When D-type Tm2S3 is calculated with r²SCAN shifted to the HSE06 gap, the refractive index at long wavelengths is 2.44, the electronic permittivity is 5.97, the refractive index at 589 nm is 2.58, the birefringence at long wavelengths is 0.032, the birefringence at 589 nm is 0.047 and the onset of direct absorption at 1 per μm is 3.09 eV.

We ran r2SCAN on MgNiAu2 (P4/mmm, no. 123) and found that its field gradient Vzz (Mg) is 0.22 ×10²¹ V/m², its field gradient's asymmetry (Mg) is 0.00, its quadrupole coupling size (Mg) is 1.08 MHz, its highest NQR line (Mg) is 0.324 MHz, its field gradient Vzz (Ni) is -1.68 ×10²¹ V/m² and its field gradient's asymmetry (Ni) is 0.00.

We ran r2SCAN on Sc3Cu4Ga4 (Immm) and found that its width of hyperbolic range is 0.00 eV and its mean interband ε2 from 800 to 2500 nm is 34.

We ran GW (G0W0@r²SCAN) on Ag2HgGeTe2S2 (C2) and found that its theoretical band gap is 0.84 eV.

We ran r2SCAN on VRuAu (P4/nmm, no. 129) and found that its shear modulus is 68.9 GPa, its Young's modulus is 185 GPa, its Poisson ratio is 0.34, its density is 13 g/cm³, its hydrostatic bulk modulus is 196 GPa and its universal anisotropy index is 0.49.

When Bi2Ge3S6 (R3m, no. 160) is calculated with r²SCAN+rVV10 (remark: metallic, and in good metals electrons carry most of the heat), the bulk over shear modulus is 1.68, the longitudinal sound speed is 3.21 km/s, the transverse sound speed is 1.85 km/s, the mean sound speed is 2.05 km/s, the Debye temperature is 215 K and the minimum lattice thermal conductivity is 0.48 W/(m K).

We ran r2SCAN on Sc4SiTe2Se (P2/m, no. 10) and found that its interband ε2 (3 eV) is 7.8 and its interband ε2 (5 eV) is 7.9.

When Tl5BiS4 (C2/m, no. 12) is calculated with r²SCAN+rVV10, the elastic constant (C11) is 56.5 GPa, the elastic constant (C12) is 16.3 GPa, the elastic constant (C13) is 11.0 GPa, the elastic constant (C22) is 59.2 GPa, the elastic constant (C23) is 29.4 GPa and the elastic constant (C33) is 35.6 GPa.

We ran r²SCAN+U+rVV10 on Fr2VI6 (R-3m, no. 166) and found that its states at the Fermi level is 1.20 per eV per atom.

When CuHBS3O12 (P-1) is calculated with r²SCAN+U, the nearest neighbours (H–O) is 1.02 Å, the nearest neighbours (S–O) is 1.43 Å, the nearest neighbours (B–O) is 1.45 Å and the nearest neighbours (Cu–O) is 1.94 Å.

When TiNi5Pt6 (Cmmm) is calculated with r2SCAN, the states at the Fermi level per eV per atom of its element (Ti 3d) is 0.33, the states at the Fermi level per eV per atom of its element (Ni 3d) is 1.10 and the states at the Fermi level per eV per atom of its element (Pt 5d) is 0.46.

We ran r2SCAN on ZnSb2O6 (P42/mnm) and found that its quadrupole coupling size (Sb) is 56.2 MHz and its highest NQR line (Sb) is 16.8 MHz.

When BaMgSn3 (I4mm, no. 107) is calculated with r2SCAN, the mean interband ε2 from 800 to 2500 nm is 18.

When Mn3NiIr12 (P4/mmm, no. 123) is calculated with r2SCAN, the magnetisation is 0.009 T and the spin polarisation at Fermi level is 17 %.

We ran r2SCAN on Zr3Pd3Sb4 (I-43d, no. 220) and found that its electrons per atom (filled shells, Sb 5p) is 3.6 and its band centre from the valence band top (filled shells, Sb 5p) is -3.06 eV.

We ran r2SCAN on MgCu2Ga (P63/mmc, no. 194) and found that its absorption of a small sphere in water (400 to 700 nm) is 18 μm²/μm³ and its absorption of a small sphere in water (700 to 1350 nm) is 4.9 μm²/μm³.

We ran r²SCAN shifted to the HSE06 gap on Ba2ScNpO6 (C2/m) and found that its refractive index at 589 nm (nearly perpendicular to the ab plane) is 2.06, its refractive index at 589 nm (along b) is 2.08 and its refractive index at 589 nm (at 6° from a) is 2.08.

We ran r²SCAN+rVV10 on C12H23Al2NO (P-1, no. 2) and found that its electron mass (at 16° from [101]) is 15 m_e and its electron mass (at 6° from [1−1−1]) is 47 m_e.

When Sc7C2Sb3 (Cmmm, no. 65) is calculated with r2SCAN, the states at Fermi level with spin-orbit coupling is 0.44 per eV per atom.

We ran r2SCAN on Mg2Co5ZnB2 (P4/mbm, no. 127) and found that its electrons per atom (filled shells, Co 3d) is 8.0, its band centre from the Fermi level (filled shells, Co 3d) is -1.96 eV, its electrons per atom (filled shells, Zn 3d) is 9.9, its band centre from the Fermi level (filled shells, Zn 3d) is -7.20 eV, its electrons per atom (filled shells, B 2p) is 2.9 and its band centre from the Fermi level (filled shells, B 2p) is -4.28 eV.

We ran r²SCAN+rVV10 on Ti2AsSe6 (C2/m, no. 12) and found that its plasma frequency is 2.19 eV, its rms Fermi velocity is 3.88 ×10⁵ m/s, its resistivity times mean free path is 45.0 ×10⁻¹⁶ Ω m², its lowest plasma frequency is 0.74 eV, its highest plasma frequency is 3.27 eV and its resistivity times mean free path along best axis is 22.6 ×10⁻¹⁶ Ω m².

When CrRu3Si2 (P4/mmm, no. 123) is calculated with r2SCAN, the permittivity at 633 nm (ε1) is 8.0 and the permittivity at 633 nm (ε2) is 27.

When Tl3PrS3 (P21/m, no. 11) is calculated with r²SCAN+rVV10 (remark: 4f levels left out), the energy above hull is 3 meV/atom, the density is 6.66 g/cm³ and the formation energy with spin-orbit coupling is -1.083 eV/atom.

When CaSc5Se6 (C2/m) is calculated with r2SCAN, the colour CIELAB (L*) is 56, the colour CIELAB (a*) is 33, the colour CIELAB (b*) is 38 and the colour CIELAB (C*) is 51.

We ran r2SCAN on Sc6NiRh5 (Immm) and found that its resistivity times mean free path along worst axis is 17.6 ×10⁻¹⁶ Ω m².

We ran r2SCAN on Y5RuPd4 (P4/mmm, no. 123) and found that its bulk modulus is 101 GPa.

When K2TiAt6 (Fm-3m) is calculated with HSE06, the theoretical least direct gap is 1.38 eV, the theoretical band gap with spin-orbit coupling is 0.97 eV and the theoretical least direct gap with spin-orbit coupling is 1.00 eV.

When B2 LuZn is calculated with r2SCAN, the volume is 20.7 Å³/atom. Experimentally, LuZn (Pm-3m) has a volume of 21.27 Å³/atom (diffraction).

We ran HSE06 on CaMgBr4 (P2/m, no. 10) and found that its theoretical band gap is 5.24 eV.

We ran r2SCAN on ScPdGa2 (Cmcm, no. 63) and found that its states at the Fermi level is 0.40 per eV per atom.

When CaAg4In4 (I4/m, no. 87) is calculated with r2SCAN, the width of hyperbolic range is 0.00 eV and the mean interband ε2 from 800 to 2500 nm is 47.

When Li3Er2YSe6 (C2/m) is calculated with r²SCAN shifted to the HSE06 gap, the refractive index at long wavelengths is 2.45, the electronic permittivity is 6.03, the refractive index at 589 nm is 2.62, the birefringence at long wavelengths is 0.104, the birefringence at 589 nm is 0.143 and the onset of direct absorption at 1 per μm is 3.60 eV.